{"compound": "Hf2PtS4Se2", "space_group": "P3m1", "method": "r2SCAN+D3(BJ)", "hole eff. mass (directional harmonic avg.) [mₑ]": 1.258}
{"compound": "4H-Ge", "method": "DFT (r2SCAN)", "minimum optical phonon frequency ω_min at the Γ point (imaginary modes negative) [cm^-1]": 51.85}
{"compound": "LaSe2", "space_group": "Immm", "system": "+1.5% (010) biaxial strain", "method": "DFT (r2SCAN)", "lattice parameter a [Å]": 4.425, "b-axis length [Å]": 5.820, "lattice parameter c [Å]": 14.17, "calculated density [g/cm³]": 5.403, "mean distance to the closest neighbouring atom [Å]": 2.768, "distance from lanthanum to the closest atom in its first coordination shell [Å]": 2.960}
{"compound": "Ti2Cr", "space_group": "Cmcm", "method": "HSE12", "cell volume per atom [Å^3/atom]": 15.1}
{"compound": "cinnabar-type HgO", "method": "SevenNet-0+D3(BJ) (machine-learned potential)", "cell volume per atom [Å^3/atom]": 16.7, "measured": "HgO (Imm2): volume = 16.13 Å³/atom (diffraction)"}
{"compound": "Ag4IrCu", "space_group": "I422", "method": "PET-OMat-S (machine-learned potential)", "cell volume per atom [Å^3/atom]": 17.3}
{"compound": "Rb2CdO2", "space_group": "Ibam", "method": "DFT (PBEsol)", "minimum optical phonon frequency ω_min at the Γ point (imaginary modes negative) [cm^-1]": -27.07, "⟨ε∞⟩": 3.790, "directionally averaged long-wavelength refractive index": 1.947}
{"compound": "WCu4", "space_group": "C2/m", "method": "DFT (PBEsol)", "electronic density of states near the Fermi level (within about 0.4 eV) [states/eV per atom]": 0.452}
{"compound": "Cu2SiO3", "space_group": "Cmc2_1", "method": "HSE06+D3(BJ)", "cell volume per atom [Å^3/atom]": 12.5}
{"compound": "Ca2VAsO7", "space_group": "Cm", "system": "+0.5% uniaxial strain along [100]", "method": "DFT (r2SCAN)", "static dielectric constant κ": 8.3}
{"compound": "NaFeS3", "space_group": "R-3", "system": "+2% equibiaxial strain in (0001), other strain components zero", "method": "DFT (PBEsol)", "remark": "without LO-TO splitting", "top zone-centre optical mode [cm^-1]": 414}
{"compound": "BaIrSnO6", "space_group": "P312", "system": "at the lattice parameters of BaIrGeO6", "method": "hybrid DFT (HSE06)", "maximum atom-resolved spin moment [Bohr magnetons]": 1.380}
{"compound": "TiMo2Ru", "space_group": "F-43m", "system": "at a pressure of 9 GPa", "method": "N12", "cell volume per atom [Å^3/atom]": 14.3}
{"compound": "GaAl3B2Sb6", "space_group": "P3m1", "method": "r2SCAN+D3(BJ)", "cell volume per atom [Å^3/atom]": 25.1}
{"compound": "LiVF6", "space_group": "C2/m", "method": "DFT (PBEsol)", "static dielectric constant κ": 8.0}
{"compound": "CsYIn2Br5Cl", "space_group": "P1", "method": "hybrid DFT (HSE06)", "remark": "doubtful", "average electron effective mass [mₑ]": 1.10}
{"compound": "GaAlO3", "space_group": "R3m", "method": "rev-vdW-DF2", "lattice parameter a [Å]": 3.029, "lattice parameter c [Å]": 19.52, "calculated density [g/cm³]": 4.649, "mean distance to the closest neighbouring atom [Å]": 1.861, "distance from aluminum to the closest atom in its first coordination shell [Å]": 1.894, "maximum distance from Al to its first-shell neighbors [Å]": 2.095}
{"compound": "Mg2Y2HgAu3", "space_group": "I4mm", "method": "PET-MAD-S 1.6 (machine-learned potential)", "C44 [GPa]": 29.14, "ν_VRH": 0.335, "polycrystalline P-wave velocity [km s⁻¹]": 3.156, "aggregate shear-wave velocity VS [km s⁻¹]": 1.573, "elastic-constant Debye temperature TD [K]": 190.2}
{"compound": "WO3", "space_group": "P4/nmm", "method": "GLLB-SC", "computed bandgap [eV]": 2.18, "measured": "WO3 (phase not stated): band gap = 2.8 eV (indirect, approximate)"}
{"compound": "LiK2BiF6", "space_group": "R-3", "method": "PET-MAD-S 1.6 (machine-learned potential)", "minimum optical phonon frequency ω_min at the Γ point (imaginary modes negative) [cm^-1]": -38.00}
{"compound": "InGaAlN3", "space_group": "P3m1", "system": "-1% (11-20) biaxial strain", "method": "B1WC", "computed bandgap [eV]": 1.94}
{"compound": "InGaAl2N4", "space_group": "R3m", "method": "DFT (PBEsol)", "remark": "doubtful", "⟨ε∞⟩": 5.923, "directionally averaged long-wavelength refractive index": 2.434}
{"compound": "Zr8Co2NiPd", "space_group": "P422", "method": "DFT (PBEsol)", "K0 [GPa]": 132}
{"compound": "4H-SiC", "system": "+1.5% (10-10) biaxial strain", "method": "EDIP (force field)", "cell volume per atom [Å^3/atom]": 10.6, "measured": "unstrained SiC (R3m): volume = 10.33 Å³/atom (diffraction)"}
{"compound": "La4Ti3O12", "space_group": "R-3", "system": "+2.25% equibiaxial strain in (0001), other strain components zero", "method": "DFT (PBEsol)", "minimum optical phonon frequency ω_min at the Γ point (imaginary modes negative) [cm^-1]": 56.99, "⟨ε∞⟩": 6.058, "directionally averaged long-wavelength refractive index": 2.461, "birefringence (ne − no)": -0.187}
{"compound": "N", "space_group": "Immm", "method": "HSE06+BSE", "binding energy of the lowest zero-momentum exciton [eV]": 6.397, "first bright exciton energy EX [eV]": 7.637, "refractive index at 589 nm including excitonic effects": 1.397, "measured": "N2 (solid): refractive index = 1.22 (at 488 nm, 60 K)"}
{"compound": "InGaAlSb3", "space_group": "Cm", "method": "PET-OMAD-S (machine-learned potential)", "Voigt–Reuss–Hill shear modulus [GPa]": 23.34, "VRH-averaged elastic modulus E [GPa]": 59.80, "ν_VRH": 0.281, "HV (empirical estimate) [GPa]": 3.524, "polycrystalline P-wave velocity [km s⁻¹]": 3.834, "aggregate shear-wave velocity VS [km s⁻¹]": 2.115}
{"compound": "InAl3PAs3", "space_group": "Pmm2", "method": "r2SCAN+D3(BJ)-ATM", "static dielectric constant κ": 10.9}
{"compound": "Ca2CrSbO6", "space_group": "C2/m", "method": "DFT (PBEsol)", "calculated density [g/cm³]": 5.078, "mean distance to the closest neighbouring atom [Å]": 2.040, "lattice parameter a [Å]": 9.394, "b-axis length [Å]": 5.450, "lattice parameter c [Å]": 5.476, "β angle of the conventional unit cell [deg]": 125.3}
{"compound": "SiGe", "space_group": "P3m1", "system": "+3% (0001) biaxial strain", "method": "DFT (r2SCAN)", "E(ε) − E(0) [meV atom⁻¹]": 23.74, "mean in-plane stress σ∥ (positive = tensile) [GPa]": 5.618}
{"compound": "MoGeSi", "space_group": "Fdd2", "method": "HSE03", "cell volume per atom [Å^3/atom]": 14.1}
{"compound": "Ta2Ti2GeSi", "space_group": "P4mm", "system": "+1.5% shear strain between [110] and [001]", "method": "DFT (PBEsol)", "electronic density of states near the Fermi level (within about 0.2 eV) [states/eV per atom]": 0.559, "E(ε) − E(0) [meV atom⁻¹]": 0.887, "τ [GPa]": 1.233}